- ordered Ge0.125Si0.875 (R-3m): GFN1-xTB (tight binding) volume 23.4 Å³ per atom
- CeMgNi (P-62m): r2SCAN+rVV10 volume 20.0 Å³ per atom
- Mg3Pb2S4Se2Zn (P1), +0.75% biaxial strain parallel to (001): GGA-PBEsol volume 26.1 Å³ per atom
- MgZnZr (P4/nmm): HSE volume 19.8 Å³ per atom
- Ag (Im-3m): EAM (force field) volume 17.7 Å³ per atom [measured: Ag (Fm-3m): volume = 17.06 Å³/atom (diffraction)]
- AlAs2In3Sb2 (P3m1): LAK volume 32.0 Å³ per atom
- LaAu3Al2 (P6/mmm): HSE volume 20.1 Å³ per atom
- AsW (I4_1md): r2SCAN+SOC volume 16.2 Å³ per atom
- Ir2Co3PtAl2 (Pmmm), +0.5% biaxial strain in the (001) plane: GGA-PBEsol volume 12.7 Å³ per atom
- BaCaZnSe3 (Cm): MACE-MPA-0 (machine-learned potential) volume 29.2 Å³ per atom
- Sc2O2Se (P-3m1): HSE volume 14.2 Å³ per atom
- CCaRu (P4/nmm), P = 3 GPa: GGA-PBEsol volume 17.5 Å³ per atom
- full-Heusler ZrCo2Ga (Fm-3m), -2% biaxial strain in the (001) plane: GGA-PBEsol volume 13.1 Å³ per atom
- Ac2H2SeTe (P-3m1): SevenNet-l3i5 (machine-learned potential) volume 23.8 Å³ per atom
- As3Ga4InP2 (Imm2): PET-OMat-S (machine-learned potential) volume 23.7 Å³ per atom
- N6Ta5V3 (C2/m): r²SCAN volume 10.9 Å³ per atom